DFT results

V3Fe3Co2 (space group P-4m2, tetragonal) | PET-OMat-S (machine-learned potential) | G_VRH: 80.15 GPa | VRH Young's modulus: 211.2 GPa | C11: 316.2 GPa | C12: 107.3 GPa | C13: 153.7 GPa | C33: 275.5 GPa
alpha-lithium nitride, (0001) biaxial strain, ε_∥ = +2%, ε_⊥ = 0 | GW (G0W0 from PBE) | computed smallest valence-to-conduction band gap at the same k-point: 1.903 eV
K2In2Fe2O7 (space group P-31m) | PBE+U | total magnetic moment per atom: 0.0 Bohr magnetons per atom
9R lithium (space group R-3m, rhombohedral), uniaxial strain ∥ [0001]: +2% | LDA | computed bandgap: 0.0 eV [experiment: unstrained Li (R-3m): band gap = 0 eV (a metal, no gap)]
B1 zirconium nitride | LDA | a: 4.531 Å | crystal density: 7.514 g cm⁻³ | mean nearest-neighbour distance: 2.265 Å | minimum distance from Zr to any other atom: 2.265 Å [experiment: a = 4.567 Å (NaCl type), density = 7.3 g/cm³ (rocksalt, X-ray density)]
ordered Cd0.25Zn0.75S0.5Se0.5 (space group Cmm2, orthorhombic), +2.4% (100) biaxial strain | HSE06 | computed bandgap: 2.0 eV
InGa7P5As3 (space group Cm), +2% uniaxial strain along [010] | MACE-MPA-0 (machine-learned potential) | strain energy: 2.808 meV/atom | σ (uniaxial, tension positive): 1.973 GPa
ordered Zn0.25Hg0.75Se0.125S0.125Te0.75 (space group R3m, rhombohedral) | PET-OMat-S (machine-learned potential) | enthalpy of formation: -0.2 eV atom⁻¹